Calculated properties

Task: estimate the DFT-PBEsol result for S3SbTl3 (R3m, #160).
Answer: ΔE_f -0.33 eV/atom

Task: estimate the DFT-HSE06 result for Ni2Sn (Fd-3m).
Answer: ΔE_f 0.04 eV/atom

Q: What does DFT-r2SCAN give for Ge4Sn2SiC (Pm)?
A: The average distance between each Si atom and its closest neighbour is 2.195 angstrom and the average distance between each Sn atom and its closest neighbour is 2.434 angstrom.

Task: estimate the DFT-PBEsol result for GaV2 (I4/mmm, #139).
Answer: atomic volume 13.5 Å³/atom

Q: What does HSEsol give for Mo5Si4Ti (P4/mmm, #123)?
A: The calculated energy band gap is 0.00 eV.

Task: estimate the HSE06+D3(BJ) result for As4BrI3Se4 (Cm, #8).
Answer: atomic volume 27.6 Å³/atom

Q: What does DFT-PBEsol give for CsGa2O4Rb (I-4, #82)?
A: The ΔE_f is -1.85 eV/atom.

Task: estimate the DFT-r2SCAN result for AgTlI2 (I4/mcm) (at 2 GPa).
Answer: softest optical mode frequency at q = 0 (negative if unstable) 25.40 cm^-1

Q: What does DFT-r2SCAN give for In3Ir2Zr3 (P-62m, #189)?
A: The atomic volume is 20.2 Å³/atom.

Task: estimate the DFT-r2SCAN result for Al2Mo2RhRu3 (Amm2, #38).
Answer: electron-phonon coupling strength λ 0.672 and electronic MFP λ_e (T = 300 K) 4.552 nm

Q: What does DFT-r2SCAN give for C4HfNb2V (P4/mmm, #123)?
A: The ΔE_f is -0.71 eV/atom.

Task: estimate the DFT (LDA) result for BiBrSe (P21/m, #11) (remark: without LO-TO splitting).
Answer: highest phonon wavenumber at q = 0 (without LO–TO splitting) 181 cm^-1
When BiBrSe (Pnma) is measured, the highest zone-centre phonon is 180 cm⁻¹ (film, Raman).

Q: What does GW (G₀W₀@r²SCAN) give for CuNiGe3O8 (Cm) (-0.75% biaxial strain in the (100) plane)?
A: The calculated energy band gap is 3.64 eV.

Q: What does AM05 give for Ba2FeLuO6 (Fm-3m, #225) (remark: not the ground state)?
A: The softest optical mode frequency at q = 0 (negative if unstable) is 115.8 cm^-1.

Q: What does DD-r²SCANH give for CdMg3Te4 (P-43m, #215)?
A: The calculated energy band gap is 3.19 eV.
In the lab, CdMg3Te4 (alloy, F-43m) shows a band gap of 2.8 eV (film).

Q: What does DFT-PBEsol give for 4H-Ge ((11-20) biaxial strain, ε = +1.2%)?
A: The total energy per atom referenced to zero strain is 3.158 meV per atom and the average in-plane stress (tensile positive) is 1.802 GPa.

Q: What does DFT-r2SCAN give for BaClLuO6 (P312, #149)?
A: The atomic volume is 14.8 Å³/atom.

Q: What does DFT (LDA) give for chalcopyrite MgSb2Sn?
A: The ΔE_f is -0.11 eV/atom.

Task: estimate the DFT-r2SCAN result for MgCd2Hg2Te5 (R3m).
Answer: softest optical mode frequency at q = 0 (negative if unstable) 16.58 cm^-1

Q: What does MACE-MPA-0 (machine-learned potential) give for C4Nb3Ti (Cmmm, #65)?
A: The softest optical mode frequency at q = 0 (negative if unstable) is 140.6 cm^-1.

Task: estimate the rSCAN result for GeSiSn2 (P3m1, #156).
Answer: calculated energy band gap 0.00 eV

Task: estimate the HSE06+D3 result for InSe (C2/m) (-3% uniaxial strain along [001]).
Answer: length of lattice vector a 11.59 angstrom, unit-cell edge length b 4.093 angstrom, lattice parameter c 4.953 angstrom, density 5.822 g/cc, mean distance to the closest neighbouring atom 2.668 angstrom and shortest Se–X distance (X in the first shell) 2.668 angstrom
Experiment gives unstrained InSe (phase not stated) a density of 5560 kg/m³, or 5.56 g/cm³.

Task: estimate the r²SCAN+D4 result for GaN (R3m, #160) (at 7.5 GPa).
Answer: calculated smallest valence-to-conduction band gap at the same k-point 2.478 eV
As measured, GaN (wurtzite, P63mc) at ambient pressure has a band gap of 3.4 eV (at Γ).

Task: estimate the DFT-r2SCAN result for F6NiSr (R-3m, #166) (at 8 GPa).
Answer: softest optical mode frequency at q = 0 (negative if unstable) -90.32 cm^-1